Task: estimate the PET-OMat-S (machine-learned potential) result for Ti₂CN (space group #164).
Answer: cell volume per atom 10 Å3/atom

Task: estimate the DFT (PBEsol) result for SnMoO₅ (space group #38) (under 10 GPa).
Answer: cell volume per atom 13 Å3/atom

Q: What does r2SCAN+D3(BJ) give for ordered WSe₀.₅Te₁.₅ (space group #6) (+1.5% uniaxial strain parallel to [010])?
A: The cell volume per atom is 25 Å3/atom.

Task: estimate the rigid-ion Morse (force field) result for Si₂GeO₆ (space group #21) ((001) plane strained biaxially by -2.4%).
Answer: cell volume per atom 15 Å3/atom

Task: estimate the r2SCAN+rVV10 result for Cu (space group Fm-3m).
Answer: cell volume per atom 11 Å3/atom
Experimentally, it has a volume of 11.49 Å³/atom (180 K, diffraction).

Task: estimate the DFT (r2SCAN) result for c-elemental silicon.
Answer: cell volume per atom 20 Å3/atom
In the lab, Si (Fd-3m) shows a volume of 20.02 Å³/atom (298 K, diffraction).

Q: What does DFT (r2SCAN) give for gray antimony (Sb) (+2% uniaxial strain parallel to [112̄0])?
A: The cell volume per atom is 32 Å3/atom.
When unstrained Sb (R-3m) is measured, the volume is 29.99 Å³/atom (78 K, diffraction).

Task: estimate the MACE-MPA-0 (machine-learned potential) result for Ga2BP3 (space group Imm2).
Answer: cell volume per atom 18 Å3/atom

Q: What does GFN1-xTB (tight binding) give for ordered WS₁.₇₅Se₀.₂₅ (space group #6) (+1% uniaxial strain parallel to [010])?
A: The cell volume per atom is 17 Å3/atom.

Task: estimate the rVV10 result for ScGe₂GaTe₅ (space group #156) ((0001) plane strained biaxially by +2%).
Answer: cell volume per atom 30 Å3/atom

Task: estimate the RPBE+D3 result for ordered GaAl₀.₅In₀.₅NAs (space group #156).
Answer: cell volume per atom 18 Å3/atom

Q: What does DFT (PBEsol) give for Ag3Cu2NiSn2 (space group Pmm2) (-1% biaxial strain in the (010) plane)?
A: The cell volume per atom is 16 Å3/atom.